{"formula": "AlInO3", "sg": "R32, rhombohedral", "case": "substitutional N on the O site (NO) (4-fold site), 16.7% N", "xc": "HSE06@PBE", "remark": "doubtful", "calculated widest DOS gap near the Fermi level E_F [eV]": 1.680}
{"formula": "BiTl2SbSe4 (010)", "sg": "C2/m, monoclinic", "case": "4.2 Å film", "xc": "GGA-PBEsol", "calculated minimum direct band gap [eV]": 1.571}
{"formula": "Al2ScGaO6", "sg": "R3, rhombohedral", "xc": "GGA-PBEsol", "calculated band-gap energy [eV]": 4.66}
{"formula": "Mo3CrN4", "sg": "P-3m1", "case": "(10-10) surface, 9.7 Å film", "xc": "GGA-PBEsol", "remark": "doubtful", "mean NN distance [angstrom]": 2.058, "separation of the film's two opposite outermost atomic planes [angstrom]": 8.726, "min. internuclear distance [angstrom]": 1.892}
{"formula": "SnGe2Si3N8", "sg": "C2, monoclinic", "case": "neutral Ge vacancy (VGe), 28-atom cell", "xc": "PW91", "net spin magnetic moment per cell [μB]": 4, "largest local magnetic moment (spin contribution) [μB]": 0.275}
{"formula": "Ga5InAs3Sb3", "sg": "Cm, monoclinic", "xc": "SevenNet-l3i5 (machine-learned potential)", "G_H [GPa]": 21.77, "isotropic Young's modulus in the Voigt–Reuss–Hill (VRH) scheme [GPa]": 55.88}
{"formula": "ScNbO4", "sg": "I41/a", "xc": "GGA-PBE", "lattice parameter a [angstrom]": 5.032, "c-axis lattice parameter [angstrom]": 10.63, "calculated density [g/cm³]": 4.980, "mean NN distance [angstrom]": 1.939, "min. internuclear distance [angstrom]": 1.892}
{"formula": "indium monobromide (InBr)", "sg": "Cmcm, orthorhombic", "case": "ultrathin sheet, 1 layer", "xc": "rev-vdW-DF2", "mean NN distance [angstrom]": 3.016, "thickness between the outermost atoms [angstrom]": 3.568, "lattice parameter a [angstrom]": 4.562}
{"formula": "MoSeS", "sg": "P-3m1", "xc": "r²SCAN+rVV10", "calculated widest DOS gap near the Fermi level E_F [eV]": 0.734, "calculated highest occupied to lowest unoccupied eigenvalue gap [eV]": 0.734, "measured": "MoSeS (P3m1): band gap 1.96 eV (film, 1 layer, 13 K, scanning tunnelling spectroscopy)"}
{"formula": "monoclinic ZrO2", "sg": "P21/c", "case": "(001) surface, 10.3 Å film", "xc": "r2SCAN meta-GGA", "surface energy per unit area [J m-2]": 1.56, "measured": "ZrO2 (monoclinic, P21/c): mean surface energy 3.4 J/m² (surface enthalpy, anhydrous surface, averaged over facets, calorimetry on nanoparticles)"}
{"formula": "technetium (Tc)", "sg": "Fm-3m, cubic", "case": "(001) surface plane, 21.3 Å film", "xc": "GGA-PBE", "WF [eV]": 4.50, "measured": "Tc (P63/mmc): work function 4.88 eV (polycrystal)"}
{"formula": "NbHf3N4 (100)", "sg": "C2/m, monoclinic", "case": "15.5 Å film", "xc": "GGA-PBE", "surface energy per unit area [J m-2]": 2.52}